monoclinic WCrSi4 (110) (space group C2/m, monoclinic), 11.6 Å thick film by GGA-PBE (remark: doubtful: it includes the strain energy of another functional's geometry) => γ_surf 2.2 J/m^2
trigonal ordered Ga0.75Al0.25N (11-20) (space group P3m1, trigonal), 7.9 Å thick film by LDA => electron affinity (EA) 4.2 eV
trigonal HfSSe (space group P3m1, trigonal), 2D slab, number of layers: 2 by HSE06@PBE => calculated min. direct gap 2.539 eV
zinc-blende GaAs (space group F-43m), (110) surface, 16.1 Å film by PET-OMat-S (machine-learned potential) => γ_surf 0.5 J/m^2 [lab value: surface energy 0.87 J/m² ((110) face, fracture energy, fracture experiments)]
hexagonal Ti2GaAs3 (space group P-6m2, hexagonal), neutral titanium-on-gallium antisite defect, 24-atom cell, μ_i = μ_i(pure element) by PET-OMat-S (machine-learned potential) => defect formation energy -1.3 eV
rhombohedral ordered Ga0.6Al0.4As (11-20) (space group R3m, rhombohedral), 4.1 Å thick film by PET-OMAD-S (machine-learned potential) => γ_surf 0.6 J/m^2
trigonal Sn2SiGe3 (space group P3m1, trigonal), indium-for-tin substitution (next to 3 Ge and 1 Si), 1 of 8 replaced by rev-vdW-DF2 (remark: doubtful: it includes the strain energy of another functional's geometry) => substitution energy E_sub 0.3 eV
rhombohedral ordered LiCl0.6Br0.4 (11-20) (space group R-3m, rhombohedral), 7.2 Å thick film by LDA => electron affinity (EA) 2.0 eV
rhombohedral Al2Se3 (space group R3, rhombohedral), neutral missing aluminum atom (3-fold site), supercell size: 30 atoms, chemical potential limit: Al-rich by r²SCAN (remark: doubtful: the cell, or its vacuum, may be too small for this result) => defect formation energy 2.7 eV
Pd2LiBi (space group Fm-3m) by GGA-PBE => calculated energy band gap 0.0 eV
trigonal TaSiC2 (space group P3m1, trigonal), nitrogen-for-carbon substitution (site 3 of 6), 1 of 18 replaced by GGA-PBEsol => unit-cell edge length a 3.191 Å, c-axis length 16.45 Å, doped-site bond distance d_avg, averaged over the 4 nearest neighbours 2.013 Å, change in average atomic volume -0.487 %
orthorhombic Mg3Ag (space group Immm, orthorhombic) by revPBE => density of electronic states g(E) within roughly 0.4 eV on either side of the Fermi level 0.302 states/eV per atom, unscreened plasma energy averaged over polarisation directions 6.692 eV, bulk resistivity × MFP, directional mean 12.85 10⁻¹⁶ Ω m²
hexagonal NaHg2 (10-10) (space group P6/mmm, hexagonal), 13.4 Å thick film by GGA-PBEsol (remark: doubtful: it includes the strain energy of another functional's geometry) => γ_surf 0.6 J/m^2
3R-MoS2 (space group R3m, rhombohedral), 2D slab, 1 ML by GGA-PBEsol => IP 6.0 eV [lab value: MoS2 (2H monolayer, P63/mmc): ionisation energy 6.02 eV (monolayer, UPS)]
SnGe6C (space group P3m1), neutral Sn vacancy, 32-atom cell by PBE+D3 => density of electronic states g(E) within roughly 0.4 eV on either side of the Fermi level 0.182 states/eV per atom
hexagonal TaSi2 (0001), 8.8 Å thick film by GGA-PBE => γ_surf 2.3 J/m^2
tetragonal NbNi2In (110) (space group P4/mmm, tetragonal), 8.9 Å thick film by GGA-PBEsol => calculated energy band gap 0.0 eV
monoclinic In5GaSb5As (space group Cm, monoclinic) by SevenNet-l3i5+D3(BJ) (machine-learned potential) => ΔE_f -0.1 eV per atom
PtPdSi2 (space group Pmc21) by PET-OMAD-S (machine-learned potential) => bulk modulus 172 GPa
tetragonal CdS (space group I-4m2, tetragonal), neutral interstitial oxygen, biaxially strained by +2% in the (001) plane, supercell of 32 atoms, cadmium-rich by MACE-MPA-0 (machine-learned potential) => defect formation energy -0.1 eV
orthorhombic MoSi2C3 (010) (space group Imm2, orthorhombic), 14.4 Å thick film by r²SCAN => density of electronic states g(E) within roughly 0.2 eV on either side of the Fermi level 0.339 states/eV per atom
Al2B3As3P2 (space group Cm) by revPBE+D3(BJ) (remark: doubtful: it includes the strain energy of another functional's geometry) => ΔE_mix vs. Cm Al2B3P5 and Cm Al2B3As5 21.56 meV/atom
trigonal SiH (space group P-3m1, trigonal), 2D slab, 1 ML by HSE06@PBE => IP 5.5 eV
orthorhombic YRu3B2 (space group Cmmm, orthorhombic), zirconium-for-yttrium substitution, doped at 1 in 6, biaxially strained by -1.6% in the (10-10) plane by r²SCAN => substitution energy E_sub -0.1 eV